Calculated properties

An isolated sheet of Cr1 Mo1 O6 (+0.5% biaxial strain in its plane) was studied in HSE06 (remark: doubtful), where its electron affinity equals 7.37 eV.
Within MACE-MPA-0 (machine-learned potential), ZnAl (space group Cm) (-1% biaxial strain in the (001) plane) is found to have a volume of 15.9 Å³/atom.
orthorhombic Mo1 Nb1 S8 Sn2 (space group Pmm2, orthorhombic) (+0.75% biaxial strain in the (010) plane) was studied in PBE+D3(BJ), where its volume equals 20.6 Å³/atom.
Within GW (G0W0 from PBE), orthorhombic Al1 In1 P1 Sb1 (space group Pmm2, orthorhombic) (+2% biaxial strain in the (001) plane) is found to have a calculated band gap of 0.66 eV.
Within GFN1-xTB (tight binding), rhombohedral C5 Si4 Ti1 (space group R3m, rhombohedral) (+1.2% biaxial strain in the (11-20) plane) is found to have a calculated smallest direct gap of 0.824 eV.
Within PBE, FeCoSn2 (space group P2/m) (remark: doubtful: it includes the strain energy of another functional's geometry) is found to have a formation energy of -0.01 eV/atom.
orthorhombic Co1 Se4 V1 (space group Cmmm, orthorhombic) (at 7.5 GPa) was studied in BLYP, where its density of states within about 0.2 eV of the Fermi level equals 0.937 states/eV per atom.
Experiment gives unstrained Pb2 Se4 Si1 (P21/c) a volume of 27.97 Å³/atom (diffraction). Within GFN1-xTB (tight binding), monoclinic Pb2 Se4 Si1 (space group P21/c, monoclinic) (+2% uniaxial strain along [001]) is found to have a volume of 25.4 Å³/atom.
rhombohedral bismuth arsenide (BiAs) (space group R3m, rhombohedral) (on the lattice of BiSb) was studied in PBE (remark: without LO-TO splitting), where its highest zone-center phonon frequency equals 146 cm-1.
In the lab, ZrO2 (P42/nmc) shows a band gap of 5.8 eV (tetragonal). Within GW (G0W0 from PBE), tetragonal zirconium(IV) oxide is found to have a calculated band gap of 5.56 eV.
Within LDA, cubic scandium monobismuthide (ScBi) (space group Fm-3m, cubic) is found to have a volume of 25.4 Å³/atom.
When unstrained Hg1 P1 Se3 (C2/c) is measured, the volume is 25.06 Å³/atom (diffraction). Within PBE+D3(BJ), monoclinic Hg1 P1 Se3 (space group C2/m, monoclinic) (-1% biaxial strain in the (001) plane) is found to have a volume of 24.7 Å³/atom.
Within PBE+U, SrNi2Mn2O8 (space group R-3) is found to have a lattice constant a of 5.006 Å and a lattice constant c of 21.59 Å.
Within PET-OMat-S (machine-learned potential), hexagonal C1 Cu6 Te1 (space group P-6m2, hexagonal) (remark: without LO-TO splitting) is found to have a highest zone-center phonon frequency of 733 cm-1.
tetragonal S2 Se1 Te2 Zn5 (space group I-4m2, tetragonal) was studied in PBE, where its calculated band gap equals 0.91 eV.
Within PBE, cubic P4 Sb2 Zn3 (space group P-43m, cubic) (remark: doubtful) is found to have a density of states within about 0.2 eV of the Fermi level of 0.180 states/eV per atom.